Within GGA-PBEsol, cuprite-type Ag₂O is found to have a volume per atom of 17.3 Å3/atom. As measured, it has a volume of 17.98 Å³/atom (diffraction).